With GGA-PBEsol, we obtain for TiSiSb in P4/nmm, tetragonal a D(E) averaged from about 0.2 eV below to about 0.2 eV above E_F of 0.448 states/eV per atom, a shear modulus (VRH average) of 99.17 GPa, a VRH-averaged elastic modulus E of 233.7 GPa, a second-order elastic constant C11 of 224.1 GPa, a second-order elastic constant C12 of 81.08 GPa and a second-order elastic constant C13 of 62.22 GPa. Calculations on SbTe3Se2 in Pm, monoclinic with GGA-PBEsol (remark: doubtful: the cell and its end members may not have kept one structure) yield a mixing energy relative to SbTe5 and SbSe5 in the P2/m structure of -26.01 meV/atom. Calculations on Cr2CuRuNi2Ga2 in C222, orthorhombic with DFT-LDA (remark: not the ground state) yield a net magnetization of 0.46 Bohr magnetons per atom. With GFN1-xTB (tight binding), we obtain for TaTi3S4Se4 in P3m1, trigonal (remark: doubtful: it relaxed to a cell whose proportions differ from the given one's by over 8%) a theoretical band gap of 0.00 eV. Calculations on PrCu2B2 in Fmmm with r²SCAN yield a D(E) averaged from about 0.4 eV below to about 0.4 eV above E_F of 0.675 states/eV per atom, a degree of spin polarisation around E_F of 53.30 % and a maximum site-projected spin moment of 1.870 μB. With r²SCAN, we obtain for In2AlP2As in I-4m2, tetragonal (under an applied pressure of 3 GPa) (remark: without LO-TO splitting) a highest-frequency Γ mode without LO–TO splitting of 421 cm-1. With GGA-PBEsol, we obtain for Al6P5As in C222, orthorhombic (under an applied pressure of 1 GPa) a theoretical band gap of 1.30 eV. Calculations on W3Ti in Pm-3n with GGA-PBEsol yield an electrical resistivity at 300 K of 52.1 micro-ohm cm. With HSE, we obtain for SrGeSeO6 in P312 a theoretical minimum direct band gap of 4.917 eV. With GGA-PBEsol, we obtain for Mg2NiO3 in Immm, orthorhombic (uniaxially strained by -0.5% along [100]) a net magnetization of 0.00 Bohr magnetons per atom. With GGA-PBEsol, we obtain for TiPt5P in P4/mmm, tetragonal a lowest zone-center optical phonon frequency (negative if imaginary) of 72.13 cm-1, a phonon resistivity ρ_ph perpendicular to c at T = 300 K of 53.18 micro-ohm cm, a c-axis resistivity due to electron-phonon scattering at 300 K of 86.80 micro-ohm cm, a total EPC strength λ of 0.385 and an electronic mean free path ℓ at 300 K of 3.671 nm. With MVS, we obtain for InGaTe2 in P4/mmm (at 3 GPa) (remark: doubtful) a mean Fermi velocity ⟨v_F⟩ of 7.888 10⁵ m/s. Calculations on In2Pd3Zn in P4/mmm, tetragonal (at the lattice parameters of Mg2Pd3Zn) with GGA-PBEsol yield a D(E) averaged from about 0.2 eV below to about 0.2 eV above E_F of 0.397 states/eV per atom, an intraband plasma frequency ω_p (isotropic average) of 6.853 eV, a bare in-plane plasma frequency ω_p,ab of 6.787 eV, an intraband plasma frequency ω_p (E ∥ c) of 6.984 eV, a ρ_0λ averaged over transport directions of 9.622 10⁻¹⁶ Ω m² and a basal-plane resistivity scaling figure of merit (ρ_0λ) of 8.951 10⁻¹⁶ Ω m². With r²SCAN, we obtain for CdSnZn2Te4 in I-4, tetragonal a harmonic average of the effective mass of holes over crystal directions of 0.491 m0. Calculations on Ta2WSi2 in P4/mbm, tetragonal with DFT-LDA yield a D(E) averaged from about 0.2 eV below to about 0.2 eV above E_F of 0.525 states/eV per atom. Calculations on Sr2CrNbO6 in C2/m, monoclinic (uniaxially strained by +2% along [010]) with HSE (remark: not the ground state) yield a lattice parameter a of 9.587 Å, a lattice parameter b of 5.669 Å, a unit-cell edge length c of 5.542 Å, a mass per unit volume of 5.622 g/cc, an average nearest-neighbour interatomic distance of 2.096 Å and a minimum distance from Sr to its nearest neighbors of 2.597 Å. Experimentally, NaAuTe (P63/mmc) has a volume of 25.54 Å³/atom (diffraction). With PET-MAD-S 1.6 (machine-learned potential), we obtain for NaAuTe in P63mc, hexagonal (remark: doubtful) a cell volume per atom of 26.8 Å³ per atom. With HSE, we obtain for Zr3Sc3Ru2Au4 in I4/mmm, tetragonal a D(E) averaged from about 0.4 eV below to about 0.4 eV above E_F of 0.523 states/eV per atom. Calculations on SrCo3Ga2 in P6/mmm, hexagonal with SevenNet-0 (machine-learned potential) yield a cell volume per atom of 16.0 Å³ per atom. Calculations on Sn3SeS5 in R3, rhombohedral (uniaxially strained by -2.25% along [11-20]) with HSE06+D3(BJ) yield a theoretical minimum direct band gap of 2.092 eV, a strain energy of 4.611 meV/atom and a uniaxial stress (tension positive) of -2.956 GPa. With vdW-DF3-opt2, we obtain for GePb8C in R3m, rhombohedral a heat of formation of 0.67 eV/atom. Calculations on Zr3PtNi2Zn3 in P-62m, hexagonal with GGA-PBEsol yield a D(E) averaged from about 0.2 eV below to about 0.2 eV above E_F of 0.714 states/eV per atom. With r²SCAN, we obtain for CrB-type ScSi in Cmcm (-1% uniaxial strain along [010]) a cell volume per atom of 18.0 Å³ per atom. With r²SCAN, we obtain for β-Al2TiO5 in Cmcm, orthorhombic a cell volume per atom of 10.1 Å³ per atom.